First-principles data

GGA-PBEsol predicts that AlTiC₂ (space group P4/mmm) has an elastic Debye temperature of 797.3 K.
DFT-LDA predicts that ordered Rb₀.₅K₀.₅O (space group C2/c) has a volume of 19.0 Å³/atom.
HISS gives CdThF6 (space group Fm-3m) (on the lattice of CaThF6) a theoretical band gap of 8.43 eV.
Experiment gives unstrained MgSiO3 (R-3) a = 4.728, c = 13.558 Å (single crystal, single-crystal X-ray diffraction). Experiment gives unstrained MgSiO3 (ilmenite type, R-3) a density of 3.81 g/cm³ (from unit cell). r2SCAN meta-GGA gives akimotoite (MgSiO₃) (space group R3̄) (uniaxial strain ε = +1.5% along [11̄00]) a lattice constant a of 4.778 Å, a lattice constant c of 13.54 Å, a density of 3.775 g/cm³, a mean distance to the nearest neighbour of 1.812 Å, a shortest distance from Mg to its first shell of neighbours of 1.991 Å and a longest distance from Mg to its first shell of neighbours of 2.196 Å.
HSE06 hybrid DFT gives B2NP (space group Pmc21) (+3.6% biaxial strain in the (001) plane) a theoretical smallest direct gap of 1.819 eV.
MACE-MPA-0 (machine-learned potential) gives Ga₄La (space group I4/mmm) an elastic constant C44 of 36.13 GPa, a Poisson's ratio (Hill average) of 0.329, a longitudinal speed of sound in a polycrystal of 3.705 km/s, a transverse speed of sound in a polycrystal of 1.869 km/s and an elastic Debye temperature of 226.8 K.
GGA-PBEsol gives WAl₂Ba₃O₉ (space group P3̄m1) (remark: doubtful) an electron effective mass of 1.25 m_e.
GGA-PBEsol gives Cd₃MgSeTe₃ (space group Pmm2) (uniaxial strain ε = -2% along [010]) (remark: doubtful) a static dielectric constant of 10.6.
r2SCAN+D3(BJ) gives AlGa2NO7 (space group Cm) (remark: doubtful: it includes the strain energy of another functional's geometry) a formation energy of -1.65 eV/atom.
GGA-PBEsol predicts that Ti₃Ge (space group I4/mmm) has a resistivity at 300 K of 48.2 μΩ cm.
SevenNet-l3i5 (machine-learned potential) gives BiLaMg₂O₆ (space group R3̄) a lowest optical phonon at the zone centre (negative if imaginary) of 79.64 cm⁻¹.
GGA-PBEsol predicts that CdCaSr₄O₆ (space group C2/m) has a transverse speed of sound in a polycrystal of 3.148 km/s and an elastic Debye temperature of 418.7 K.
mBEEF gives InCu₄Ca (space group F4̄3m) a density of states within about 0.2 eV of the Fermi level of 0.448 states/eV per atom.
r2SCAN meta-GGA gives ZrKCsF₆ (space group P312) a lowest optical phonon at the zone centre (negative if imaginary) of 14.70 cm⁻¹, a mean electronic relative permittivity of 1.872, a long-wavelength refractive index (mean over directions) of 1.368 and a birefringence (extraordinary less ordinary index) of -0.020.
vdW-DF-cx predicts that Ir₂RuSi₂ (space group P3̄m1) has a formation energy of -0.50 eV/atom.
MACE-MPA-0 (machine-learned potential) predicts that GeSi10C (space group P3m1) (-3% biaxial strain in the (0001) plane, other dimensions held) (remark: without LO-TO splitting) has a highest zone-center phonon of 671 cm-1.
GGA-PBEsol gives ordered Hf₀.₅Ti₀.₅Ge₂ (space group Amm2) ((001) in-plane biaxial strain of -2.4%) (remark: without LO-TO splitting) a highest zone-center phonon of 289 cm-1.
rev-vdW-DF2 gives CdRb₂F₂I₂ (space group I4/mmm) ((001) in-plane biaxial strain of -1.5%) a theoretical band gap of 2.17 eV.
GGA-PBEsol gives Zr2SnC MAX phase (space group P63/mmc) a volume of 17.6 Å³/atom.
GGA-PBEsol predicts that CsBa2O6I (space group R3) has an elastic constant C44 of 15.11 GPa, a highest zone-centre vibration of the computed cell of 664.0 cm⁻¹, a Poisson's ratio (Hill average) of 0.319, a longitudinal speed of sound in a polycrystal of 3.611 km/s, a transverse speed of sound in a polycrystal of 1.862 km/s and an elastic Debye temperature of 229.0 K.
HSE06 hybrid DFT gives AlPd₂ (space group C2/m) a theoretical band gap of 0.00 eV.
r2SCAN meta-GGA predicts that ordered Rb₀.₇₅K₀.₂₅I₂ (space group Cm) (remark: without LO-TO splitting) has a highest zone-center phonon of 151 cm-1.
GGA-PBEsol predicts that SnIn₂Cu₂ (space group P3̄m1) has a resistivity times mean free path, ρλ (along c) of 9.626 10⁻¹⁶ Ω m².
HSE06 hybrid DFT gives Ga3AlPAs3 (space group R3m) (at 2 GPa) a theoretical smallest direct gap of 2.013 eV.